[hybrid DFT (HSE06)] ScCuSe2, (110) surface slab, thickness ≈ 11 Å, indices referred to the ordered cell, S substituted for the outermost Se: E_vac − E_VBM = 5.68 eV
[HISS+SOC] InBiSe2(10-10) surface (R-3m, No. 166), 11.0 Å thick layer: E_vac − E_VBM = 4.67 eV
[DFT (r2SCAN)] BaCdBiF(100) surface (P4/nmm, No. 129), 6.9 Å thick layer: E_vac − E_VBM = 3.01 eV
[hybrid DFT (HSE06)] MgRuO4(001) surface (P2/c, No. 13), 10.1 Å thick layer: E_vac − E_VBM = 6.71 eV
[HISS] K3H2F(100) surface (Immm, No. 71), 9.7 Å thick layer: E_vac − E_VBM = 4.45 eV
[HISS] LiSnBr3(010) surface (P21/m, No. 11), 8.6 Å thick layer: E_vac − E_VBM = 7.04 eV
[DFT (r2SCAN)] Cu2ZrS3(001) surface (C2/m, No. 12), 6.4 Å thick layer: E_vac − E_VBM = 4.63 eV
[DFT (PBEsol)] LaSbP2 (Cm), (010) surface, 11.9 Å film: E_vac − E_VBM = 4.31 eV
[r2SCAN+D3(BJ)] MnS6F2 (C2/m, No. 12), two-dimensional (2D) nanosheet, number of layers: 2 (remark: not the ground state): E_vac − E_VBM = 5.51 eV
[DFT (PBEsol)] Ca3Ag2F8(100) surface (P2/m, No. 10), 20.0 Å thick layer: E_vac − E_VBM = 5.52 eV
[EV93] Sc4GeO8(110) surface (C2/m, No. 12), 8.9 Å thick layer: E_vac − E_VBM = 5.03 eV
[DFT-LDA] IrSF, two-dimensional (2D) nanosheet (remark: doubtful): E_vac − E_VBM = 5.85 eV
[optB88-vdW] BiAsSe3 (R3m, No. 160), two-dimensional (2D) nanosheet, number of layers: 2 (remark: doubtful): E_vac − E_VBM = 5.81 eV
[HSE12] Pb3Sn2Se2Te3(100) surface (C2/m, No. 12), 12.7 Å thick layer: E_vac − E_VBM = 4.59 eV
[DFT (PBEsol)] monoclinic ZnAs2(001) surface, 3.9 Å thick layer: E_vac − E_VBM = 5.23 eV
[hybrid DFT (HSE06)] InAlAsSb(100) surface (Pmn21, No. 31), 10.8 Å thick layer: E_vac − E_VBM = 5.36 eV
[vdW-DF3-opt1] CsCaBr3 (Cmcm), (100) surface, 4.3 Å film: E_vac − E_VBM = 7.00 eV
[DFT (r2SCAN)] CuGaOS(110) surface (P21/c, No. 14), 8.9 Å thick layer: E_vac − E_VBM = 5.54 eV
[hybrid DFT (HSE06)] Fr2HgF2Cl2 (I4/mmm), (100) surface, 5.0 Å film: E_vac − E_VBM = 6.67 eV
[DFT (PBEsol)] GaS(001) surface (Pnnm, No. 58), 10.9 Å thick layer: E_vac − E_VBM = 5.51 eV [measured: GaS (P63/mmc): ionisation energy 6.5 eV (ultraviolet photoemission in ultrahigh vacuum)]
[MS1] CsO3Br(11-20) surface (R3m, No. 160), 16.1 Å thick layer: E_vac − E_VBM = 6.58 eV
[WC] Pb4CdTe5, (100) surface slab, roughly 8 Å in thickness, a {322} face of the cubic parent, outermost tellurium substituted with sulfur: E_vac − E_VBM = 4.50 eV
[r2SCAN+D3(BJ)] Ba2Si(001) surface (Pnma, No. 62), 10.0 Å thick layer: E_vac − E_VBM = 2.02 eV
[rVV10] HfPt2S2Se4 (C2/m, No. 12), two-dimensional (2D) nanosheet, number of layers: 2: E_vac − E_VBM = 5.60 eV